| formula | space group | system | functional | volume [Å³ per atom] | observed |
|---|---|---|---|---|---|
| monoclinic CaSn<sub>2</sub>CdO<sub>4</sub> | Pm, monoclinic | - | DFT-PBE | 19.7 | - |
| tetragonal WGe<sub>2</sub> | I4/mmm, tetragonal | - | DFT-PBEsol | 14.9 | - |
| rhombohedral NaBiS<sub>2</sub> | R-3m, rhombohedral | - | DFT-PBE | 24.5 | - |
| monoclinic ordered In<sub>0.625</sub>Ga<sub>0.125</sub>Al<sub>0.25</sub>P<sub>0.75</sub>Sb<sub>0.25</sub> | Pm, monoclinic | - | DFT-PBEsol | 25.4 | - |
| C11b Hf<sub>2</sub>Cu | - | ε<sub>biax</sub> = +0.8% in the (001) plane | SevenNet-l3i5 (machine-learned potential) | 18.8 | unstrained Hf2Cu (I4/mmm): volume 18.64 Å³/atom (diffraction) |
| trigonal NbMoSe<sub>3</sub>Te | P3m1, trigonal | - | PBE+D3(BJ) | 21.5 | - |
| tetragonal ordered In<sub>0.5</sub>Ga<sub>0.25</sub>Al<sub>0.25</sub>P | I-4, tetragonal | ε<sub>biax</sub> = -2% in the (100) plane | DFT-PBEsol | 22.2 | - |
| rhombohedral C | R-3m, rhombohedral | relaxed from R-3m polymorph 1 | rev-vdW-DF2 | 9.0 | C (Fd-3m): volume 5.67 Å³/atom (313 K, diffraction) |
| wurtzite InAs | P6<sub>3</sub>mc, hexagonal | - | DFT-r2SCAN | 28.3 | InAs (F-43m): volume 27.79 Å³/atom (diffraction) |
| tetragonal CuScO<sub>2</sub> | P4/mmm, tetragonal | - | DFT-PBE | 10.7 | CuScO2 (P63/mmc): volume 12.74 Å³/atom (290 K, diffraction) |
| tetragonal PbCaSn<sub>2</sub>O<sub>6</sub> | P4/mmm, tetragonal | - | SevenNet-0 (machine-learned potential) | 13.7 | - |
| rhombohedral CdHgAsBr | R3m, rhombohedral | - | DFT-PBE | 33.2 | - |